compound & space group & method & remark & formation enthalpy [eV/atom] & lab value \\
\hline
ZrPtS2Se2 & P-3m1 & HSE06+D3(BJ) & - & -1.15 & - \\
hexagonal boron phosphide & #194 & HSE06 & doubtful: it includes the strain energy of another functional's geometry & 0.87 & BP (F-43m): formation enthalpy = -115 kJ/mol (give or take 0.024, from β-rhombohedral boron and white phosphorus, at 298 K, by fluorine combustion calorimetry) \\
monoclinic Bi$_{3}$SbS$_{4}$Te$_{2}$ & #6 & r2SCAN+D3(BJ) & - & -0.32 & - \\
trigonal Y$_{2}$Pt$_{3}$CuAl$_{2}$ & #156 & LDA & - & -1.02 & - \\
orthorhombic HfNbMo & #74 & OFR2 & doubtful: it includes the strain energy of another functional's geometry & -0.09 & - \\
monoclinic Hf$_{2}$PtSeS$_{3}$Te$_{2}$ & #8 & rVV10 & - & -0.92 & - \\
orthorhombic HfNb$_{2}$WP$_{4}$ & #25 & PBEsol & - & -0.98 & - \\
Ir3Si2Al & P4/mmm & RPA@r2SCAN & - & -0.53 & - \\
orthorhombic La$_{2}$OTeS & #46 & r2SCAN+D3(BJ) & doubtful: it includes the strain energy of another functional's geometry & -2.75 & - \\
orthorhombic AgTaWMo & #47 & HSE06 & - & 0.44 & - \\
rhombohedral ordered In$_{0.2}$Ga$_{0.8}$As & #160 & PBEsol & - & -0.27 & - \\
orthorhombic V$_{2}$Fe & #70 & PET-OMat-S (machine-learned potential) & - & 0.01 & - \\
rhombohedral Ti$_{2}$WC$_{2}$ & #160 & rVV10 & doubtful: it includes the strain energy of another functional's geometry & -0.61 & - \\
orthorhombic Li$_{3}$Ti$_{3}$Ir$_{3}$Sn$_{2}$Si & #44 & PET-OMat-S (machine-learned potential) & - & -0.73 & - \\
hexagonal GeCu$_{3}$ & #194 & PBEsol & - & -0.03 & - \\
tetragonal NbPd$_{6}$Sn & #123 & MACE-MPA-0 (machine-learned potential) & - & -0.46 & - \\